First-principles data

Y3AlS6 [Cmc21]; DFT-r2SCAN; calculated energy band gap: 2.64 eV
rhombohedral Ti5Ge2C3 [No. 166]; DFT-r2SCAN; E_f: -0.93 eV per atom
tetragonal AgCuCdSiTe4 [No. 82]; perturbation theory (r2SCAN); electronic dielectric constant supplied to AMSET: 9.9
wurtz-stannite Cu2CdSiS4; DFT-r2SCAN; atomic volume: 19.1 Å³ per atom; vs experiment: volume 19.24 Å³/atom (diffraction)
AgCo4GaSe8 [F-43m]; DFT-HSE06; BTE-calculated κ_latt in the direction of easiest heat flow at 300 K (DFT-HSE06): 8.71 W/m-K
tetragonal Al2GeTe [No. 122]; MPB, on r2SCAN with the gap of HSE06 (remark: the shortest wavelength that was tried); min. wavelength for anomalous dispersion (negative β2) in a waveguide: 842 nm
cubic Ga [No. 225]; DFT-PBEsol; E_f: 0.02 eV per atom
monoclinic Mg2RuSi2 [No. 12]; r2SCAN+rVV10; calculated energy band gap: 0.00 eV
cubic CuBC4N4 [No. 215]; an optimally tuned hybrid with spin-orbit coupling; calculated energy band gap: 5.85 eV
HoFe2Al [P63/mmc]; DFT-r2SCAN; atomic volume: 16.2 Å³ per atom
tetragonal CaAg2Ge2(112) [No. 139]; DFT-r2SCAN; E_surf: 0.80 J/m^2
LaVN3 [C2/m]; DFT-r2SCAN; E_f: -1.16 eV per atom
rhombohedral C5N4(10-11) [No. 161]; DFT-r2SCAN; E_surf: 0.11 J/m^2
monoclinic InNbO4, bands: hse06, direction: fastest, kelvin: 300, field: 300, length: 50, height: 0.6; ensemble Monte Carlo (on r2SCAN's valleys corrected by HSE06, with an input set by hand) (remark: with an input chosen by hand, with couplings borrowed from higher states); electron vd,max: 1.26 10⁷ cm/s; field E at which electron vd reaches 90% of v_max: 1100 kV/cm; electron velocity roll-off from the peak field Ep to 2E_p: 20 %; drift velocity of electrons in an electric field of 300 kV/cm: 0.64 10⁷ cm/s; mean electron energy ⟨E⟩ (F = 300 kV/cm): 0.055 eV; average electron transit velocity for the first 50 nm traveled in a 300 kV/cm field: 0.63 10⁷ cm/s
orthorhombic Er3Pt2Si3 [No. 63]; DFT-r2SCAN; G: 72 GPa; Young modulus: 181 GPa
monoclinic Nb3Rh7(100) [No. 12]; DFT-r2SCAN; WF: 3.99 eV
hexagonal Zr5Sn3O [No. 193]; the Boltzmann equation for a metal (on r2SCAN's electron-phonon coupling, with PBEsol's spin-orbit correction); electron λ_mfp (300 K, r2SCAN, any SOC correction applied): 3.8 nm; phonon-limited electrical resistivity at 300 K: 75.66 μΩ cm; electrical resistivity of a square nanowire 8 nm wide at 300 K (r2SCAN, with any SOC correction): 44.0 μΩ cm; Drude relaxation time at 300 K (r2SCAN, with any spin-orbit correction): 8.4 fs; resistivity anisotropy ρ_max/ρ_min (r2SCAN, with any spin-orbit correction): 4.13; ρph(300 K) along the best-conducting direction (r2SCAN, SOC-corrected where applicable): 37.44 μΩ cm
cubic SmYCo4 [No. 216]; DFT-r2SCAN (remark: 4f moments left out); net magnetization: 0.66 μ_B/atom
rhombohedral LuBiO3 [No. 161]; DD-r2SCANH with spin-orbit coupling; DD-r²SCANH direct–fundamental gap difference Eg,dir − Eg: 0.13 eV
monoclinic Ba2SrUO6 [No. 14], carriers: electrons; DFT-HSE06 (remark: or more); smallest principal electron effective mass (HSE06, no spin-orbit coupling): 50 m0; electron effective mass m* along the axis of largest mass (HSE06 hybrid functional, spin-orbit effects excluded): 50 m0
Al2BiP [I-42d], (102) surface; DFT-r2SCAN; E_surf: 0.67 J/m^2
monoclinic Th3IrTe2 [No. 12]; DFT-r2SCAN; atomic volume: 31.2 Å³ per atom
tetragonal KAlTe2 [No. 140]; DD-r2SCANH with spin-orbit coupling; DD-r²SCANH direct–fundamental gap difference Eg,dir − Eg: 0.27 eV
orthorhombic CoRu [No. 51]; DFT-r2SCAN; largest atom-resolved magnetic moment: 1.68 μB; saturation magnetization: 0.00 T; magnitude of the spin polarisation P at the Fermi energy: 0.00 %; FM stabilisation energy against the most favourable competing order: -28 meV per magnetic atom
Ti3Sn7O20 [Cmmm]; DFT-r2SCAN; ρ_calc: 6.18 g/cc; decomposition energy (negative if stable): 30 meV/atom; cohesive energy per atom: 5.40 eV per atom
rhombohedral Mg2TeSe [No. 160]; r2SCAN+rVV10; bulk elastic modulus: 43 GPa
Ba2AuIn5 [Amm2]; DFT-r2SCAN; calculated energy band gap: 0.00 eV
monoclinic MnBO3 [No. 15]; DFT-r2SCAN; E_f: -2.32 eV per atom
trigonal KHf3Te6 [No. 164]; DFT-r2SCAN; bulk elastic modulus: 24 GPa
monoclinic LiGe3SbTe5(001) [No. 8]; DFT-r2SCAN (remark: may be polar); E_surf: 0.36 J/m^2
orthorhombic MgTi5O11 [No. 62]; DFT-r2SCAN; E_f: -3.24 eV per atom
tetragonal NaErF4 [No. 141]; DFT-r2SCAN; ε∞: 2.18; min. optical phonon freq. (Γ point): 25 cm⁻¹; max. Gamma-point phonon frequency (incl. LO/TO splitting): 483 cm⁻¹